Simulation summary

Calculations on ordered Hf0.25Zr0.75S2 (space group C2/m, monoclinic) (+3.6% shear strain between [010] and [100]) with HSE06@PBE yield a theoretical smallest direct gap of 1.946 eV.
Calculations on the cadmium titanium oxide CdTiO3 (space group Pnma, orthorhombic) (+1.6% uniaxial strain along [001]) with DFT (PBEsol) yield a theoretical smallest direct gap of 2.178 eV. In the lab, unstrained CdTiO3 (Pnma) shows a band gap of 2.8 eV (powder, diffuse reflectance).
Calculations on Cl6MgNaSb (space group P312, trigonal) with DD-RSH-CAM yield a theoretical smallest direct gap of 5.224 eV.
With r2SCAN0, we obtain for AgNaIn2Te4 (space group I-4) (on the lattice of AgCuIn2Te4) a theoretical smallest direct gap of 2.665 eV.
With hybrid DFT (HSE06), we obtain for zircon-type O4SiZr (+2% biaxial strain in the (110) plane, other dimensions held) a theoretical smallest direct gap of 6.538 eV, a strain energy of 13.56 meV atom⁻¹ and an average in-plane normal stress (+ tensile, − compressive) of 10.09 GPa.
Calculations on ordered Mg0.8Zn0.2S (space group R3m, rhombohedral) with DFT (r2SCAN) yield a theoretical smallest direct gap of 3.306 eV.
With HSEsol, we obtain for In5AlP4As2 (space group P3m1) (+3% biaxial strain in the (11-20) plane) a theoretical smallest direct gap of 0.441 eV.
With mBEEF, we obtain for K2CeF6 (space group P-62m) a theoretical smallest direct gap of 2.502 eV.
Calculations on GeO3Pd (space group C2/m, monoclinic) with hybrid DFT (HSE06) yield a theoretical smallest direct gap of 2.772 eV and a median optical excitation energy of 8.481 eV.
Calculations on CuAu-ordered CuInS2 (space group P-4m2, tetragonal) (+0.8% biaxial strain in the (001) plane) with hybrid DFT (HSE06) yield a theoretical smallest direct gap of 1.188 eV, a median optical excitation energy of 6.415 eV, a strain energy of 0.492 meV atom⁻¹ and an average in-plane normal stress (+ tensile, − compressive) of 0.649 GPa. Experimentally, unstrained CuInS2 (chalcopyrite, I-42d) has a band gap of 1.55 eV (single crystal, optical absorption).
With hybrid DFT (HSE06), we obtain for the sodium tantalum bismuth oxide Na2TaBiO6 (space group R3, rhombohedral) a theoretical smallest direct gap of 2.921 eV.
With GW (G0W0 from r2SCAN), we obtain for the calcium hafnium titanium oxide Ca3HfTiO7 (space group I4mm, tetragonal) (at 8 GPa) a theoretical smallest direct gap of 4.228 eV.